r2SCANh predicts that Ag2In2Te3Se (C2) has a net spin moment of 0.00 μB/atom.
r2SCAN+D4 predicts that ZrS5 (Cmcm) has a V/N of 22.6 Å3/atom.
r2SCAN+rVV10 predicts that Nd$_6$DySe$_8$ (#225) has a modulus of rigidity (G) of 39 GPa and a modulus of elasticity in tension of 99 GPa.
G₀W₀@r2SCAN, before the exciton gives Ag$_3$Hg$_2$In$_3$Te$_8$ (#81) a calculated G0W0 band gap without excitonic effects of 0.52 eV.
r²SCAN predicts that Zr2InN (P63/mmc) has an enthalpy of formation of -1.23 eV/atom.
RPBE gives the (0001) facet of Ge$_2$Te$_3$ (#162) a RPBE-calculated hydrogen adsorption energy ΔE_H* of 1.07 eV.
In the lab, In3AlP4 (alloy, P63mc) shows a band gap of 2.05 eV (nanostructure, 300 K, cathodoluminescence). HSE predicts that In3AlP4 (P-43m) has a calculated energy band gap of 2.02 eV.
r2SCAN+rVV10 predicts that the (100) surface of BaSrGdBiO6 (P21) has a specific surface energy of 1.27 J/m2.
r²SCAN predicts that Pu2Tl3 (I4/mmm) has a maximum local magnetic moment of 5.58 μ_B, a saturation magnetic polarisation J$_s$ of 0.00 T, a Fermi-level spin polarization magnitude of 0.00 % and an energetic preference for ferromagnetism over the lowest-lying alternative ordering of -36 meV per magnetic atom.
r2SCAN+rVV10 predicts that Zn$_2$Sc$_2$O$_5$ (#160) has a V/N of 12.1 Å3/atom.
HSE06 with spin-orbit coupling gives La$_2$SbH$_3$ (#164) a calculated energy band gap of 1.07 eV.
r²SCAN predicts that the (120) surface of Y2Cu3Ga5 (Ibam) has a specific surface energy of 1.27 J/m2.
DD-RSH-CAM with spin-orbit coupling predicts that BaHfF6 (Cmme) has a calculated energy band gap of 13.18 eV.
B3LYP gives Ba$_7$InTa$_{16}$O$_{48}$ (#8) a V/N of 16.0 Å3/atom.
r2SCAN+U gives FeIn$_7$V$_8$O$_{28}$ (#1) a density of 4.86 g/cc and an energy relative to competing phases of 26 meV per atom.
r2SCAN+U gives neutral V$_{\mathrm{O}}$ in Mn$_2$SiO$_4$ olivine a change in total supercell magnetisation on introducing a vacancy of 0.00 μ_B.